{"formula": "AgMn₂InTe₄", "sg": "I4̄2m, tetragonal", "case": "biaxially strained by +0.75% in the (001) plane", "xc": "HSE06", "calculated band-gap energy [eV]": 2.04}
{"formula": "AlSc2In", "sg": "Cmcm", "xc": "r2SCAN", "calculated band-gap energy [eV]": 0.00}
{"formula": "wolframite-type MgWO4", "sg": "P2/c", "case": "+3.38% shear strain between [100] and [010]", "measured": "unstrained MgWO4 (wolframite, monoclinic, P2/c): band gap 4.06 eV", "xc": "HSE06", "calculated band-gap energy [eV]": 4.87}
{"formula": "InGaPBi", "sg": "P3m1, trigonal", "xc": "PBEsol", "calculated band-gap energy [eV]": 0.00}
{"formula": "ordered Ti₃Al₀.₅In₀.₅N", "sg": "Fm3̄m, cubic", "xc": "HISS", "calculated band-gap energy [eV]": 0.00}
{"formula": "CuAgSe₄O₁₀", "sg": "P1̄, triclinic", "xc": "HISS", "calculated band-gap energy [eV]": 2.57}
{"formula": "NbTi2InB", "sg": "P4/mmm", "xc": "HSE06", "calculated band-gap energy [eV]": 0.00}
{"formula": "2H-VSe₂", "sg": "P6₃/mmc, hexagonal", "xc": "r²SCAN+D3(BJ)", "calculated band-gap energy [eV]": 0.17}
{"formula": "SrAuGa₃", "sg": "I4mm, tetragonal", "xc": "WC", "calculated band-gap energy [eV]": 0.00}
{"formula": "ScZrZnCd", "sg": "I4/mmm, tetragonal", "case": "lattice fixed to that of YZrZnCd", "xc": "PBEsol", "calculated band-gap energy [eV]": 0.00}
{"formula": "rock-salt ZnO", "sg": "Fm3̄m, cubic", "case": "(110) in-plane biaxial strain of +1.5%, no out-of-plane cell relaxation", "measured": "unstrained ZnO (adamantine, P63mc): band gap 3.3 eV (300 K)", "xc": "WC", "calculated band-gap energy [eV]": 0.68}
{"formula": "HfMnAu₄", "sg": "P4/mmm, tetragonal", "xc": "HSE12s", "calculated band-gap energy [eV]": 0.00}
{"formula": "C₂I₄S₂", "sg": "P2₁/c, monoclinic", "xc": "ωB97X", "calculated band-gap energy [eV]": 7.03}
{"formula": "RuIn3", "sg": "P42/mnm", "case": "+1.2% shear strain between [001] and [110]", "xc": "HSE06", "calculated band-gap energy [eV]": 0.58}
{"formula": "CsYS2", "sg": "P63/mmc", "xc": "HSE06", "calculated band-gap energy [eV]": 3.15}
{"formula": "LaZrBiO₆", "sg": "P312, trigonal", "xc": "HSE06", "calculated band-gap energy [eV]": 3.43}
{"formula": "ordered Hf₀.₅Zr₀.₅Se₁.₇₅Te₀.₂₅", "sg": "Pm, monoclinic", "xc": "HSE06+D3(BJ)", "calculated band-gap energy [eV]": 0.40}
{"formula": "NaAg₂ScCl₆", "sg": "R3̄, rhombohedral", "case": "uniaxially strained by -2% along [11̄00]", "xc": "HSE06", "remark": "doubtful: the cell may not be fully relaxed", "calculated band-gap energy [eV]": 4.61}
{"formula": "Rh3NiGa2", "sg": "P-3m1", "case": "+2.25% shear strain between [0001] and [11-20]", "xc": "HSE06", "calculated band-gap energy [eV]": 0.00}
{"formula": "MnSb₂", "sg": "I4/mcm, tetragonal", "xc": "r²SCAN+rVV10", "calculated band-gap energy [eV]": 0.00}
{"formula": "ZnSnF₆", "sg": "R3̄, rhombohedral", "xc": "DD-RSH-CAM", "calculated band-gap energy [eV]": 10.75}
{"formula": "Cd₄Bi₆O₁₃", "sg": "Amm2, orthorhombic", "case": "lattice fixed to that of Ca₄Bi₆O₁₃", "xc": "HSE06", "calculated band-gap energy [eV]": 2.93}
{"formula": "LiRhS₂", "sg": "P3̄m1, trigonal", "xc": "B1WC", "calculated band-gap energy [eV]": 1.91}
{"formula": "BeC₂", "sg": "P4₂/mnm, tetragonal", "xc": "DD-r²SCANH", "calculated band-gap energy [eV]": 3.03}